First-principles data

formula	space group	system	lab value	method	remark	result
chalcopyrite silver gallium diselenide	-	-	volume 24.42 Å³/atom (diffraction)	PET-OMat-S (machine-learned potential)	-	mean atomic volume 26 Å³/atom
HfPtSe4	C2/m	+2% biaxial strain in the (100) plane	-	r²SCAN+rVV10	-	mean atomic volume 24 Å³/atom
zinc-blende gallium(III) antimonide	F4̄3m	uniaxial [111] strain of +1%	-	PBEsol	-	elastic strain energy 0.768 meV/atom; stress along the uniaxial loading direction (positive for tension) 0.895 GPa
Sn2GeSi	R3m	-	-	WC	doubtful: it includes the strain energy of another functional's geometry	E_form 0.1 eV/atom
NbSiC₂	P3m1	-	-	PBEsol	-	theoretical density 4.971 g/cm^3; average nearest-neighbour interatomic distance 1.952 Å; cell parameter a 3.206 Å; c-axis length 21.77 Å; ⟨d_NN⟩ (Nb site, 4-fold coordination) 2.061 Å
SnPb₃Se₃Te	Pm	-	-	rev-vdW-DF2	-	mean atomic volume 30 Å³/atom
Sr₄MgTi₃O₁₀	I4̄m2	-	-	PBEsol	-	mean density of states in a window of roughly ±0.4 eV centred on E_F 0.289 states/eV per atom
GaSBr	Pmmn	uniaxial [010] strain of -3.6%	-	GW (G0W0 from PBE)	-	computed E_g^dir 2.241 eV
HgCdSeTe	P4/mmm	-	-	LDA	-	softest optical mode frequency at q = 0 (negative if unstable) 22.34 cm⁻¹
Cu₂S (cuprous sulfide)	Pn3̄m	-	Cu2S (P21/c): hole mass 1.7 m_e (approximate, p-type bulk)	WC	-	hole effective mass m_h* harmonically averaged over directions 0.525 mₑ
LaTa₃O₉	C2/m	-	-	PBEsol	doubtful	conduction-band effective mass 0.46 mₑ
Al₂AsSb	P4̄m2	uniaxial [110] strain of -2%	-	PBE	-	mean atomic volume 27 Å³/atom
Fe2PtPd3Ni2	Pmm2	+1.6% biaxial strain in the (001) plane	-	SevenNet-l3i5 (machine-learned potential)	-	elastic strain energy 4.534 meV/atom; average in-plane stress (tensile positive) 3.183 GPa
SiGe	Pmma	-	Si0.5Ge0.5 (alloy, amorphous): optical gap 1.43 eV (film, hydrogenated a-Si,Ge:H, about 50 at.% Ge, magnetron sputtered, Tauc plot)	PBE0@PBE	-	computed band gap 1.5 eV
BaSrTi₂O₆ (BST 50/50)	I4mm	+2.4% biaxial strain parallel to (001)	Ba0.5Sr0.5TiO3 (alloy, Pm-3m): optical gap 3.05 eV (film, spin-coated at 5500 rpm on Si, annealed at 850 C, Tauc plot from reflectance)	PBEsol	-	computed band gap 1.7 eV
Hg6Si2O7	C2/m	+0.5% uniaxial strain along [010]	unstrained Hg6Si2O7 (C2/m): volume 16.74 Å³/atom (diffraction)	CHGNet 0.3.0 (machine-learned potential)	-	mean atomic volume 19 Å³/atom
Tl2PbSe3	C2/m	-	-	PET-OMAD-S (machine-learned potential)	-	E_form -0.3 eV/atom
SnGeSi₄	P3m1	-	-	r²SCAN	-	bulk modulus K 79 GPa
HfCo3C4	P63/m	-	-	PBE	-	mean atomic volume 10 Å³/atom
AlB₅N₆	P6̄2m	-	-	LDA	-	computed band gap 2.6 eV
Zr₃Si₃N₈	Pm	constrained to the Ge₃Si₃N₈ lattice	-	PBE	-	computed band gap 1.9 eV
Cu₂MgSiS₄	P3̄m1	-	-	MACE-MPA-0 (machine-learned potential)	without LO-TO splitting	ω_max(Γ) 450 cm⁻¹
Pb₂SbVO₆	P4/mmm	-	-	PBEsol	-	D(E_F) 0.250 states/eV per atom; spin polarization near the Fermi level 81.74 %; largest on-site spin moment 1.186 μ_B
Ca₂TiTaO₆	I4/m	-	-	PBEsol	-	cell parameter a 5.443 Å; c-axis length 7.905 Å; theoretical density 5.742 g/cm^3; average nearest-neighbour interatomic distance 2.068 Å